Simulation summary

Task: estimate the DFT-r2SCAN result for Be₂YEu₂Si₄ in #164.
Answer: V/N 19.3 A^3/atom

Q: What does DFT-r2SCAN give for palladium tetrafluoride (PdF₄) in #146?
A: The V/N is 15.8 A^3/atom.
As measured, PdF4 (Fdd2) has a volume of 12.57 Å³/atom (diffraction).

Q: What does DFT-r2SCAN give for Hg₄TbLi₃ in #229?
A: The V/N is 21.3 A^3/atom.

Q: What does DFT-PBE give for Fe₂AgAsO₆ in #5?
A: The V/N is 16.5 A^3/atom.

Task: estimate the DFT-r2SCAN result for SnU₂N₂ in #139.
Answer: V/N 19.3 A^3/atom

Q: What does DFT-r2SCAN give for Tc₂PrNaO₆ in #155?
A: The V/N is 11.8 A^3/atom.

Task: estimate the DFT-r2SCAN result for PdIrCoTi in #47.
Answer: V/N 13.8 A^3/atom

Task: estimate the r²SCAN+U result for iron(III) fluoride (FeF₃) in #63.
Answer: V/N 13.6 A^3/atom
When FeF3 (R-3c) is measured, the volume is 12.98 Å³/atom (diffraction).

Q: What does r²SCANh give for Cs2GeIF5 in P-6?
A: The V/N is 27.7 A^3/atom.

Q: What does DFT-HSE06 give for cubic perovskite NiAgF₃?
A: The V/N is 12.6 A^3/atom.

Q: What does DFT-r2SCAN give for Cu₃TiZr₂ in #194?
A: The V/N is 16.0 A^3/atom.

Q: What does r²SCAN+rVV10 give for BiZnO2Cl in P4mm?
A: The V/N is 17.6 A^3/atom.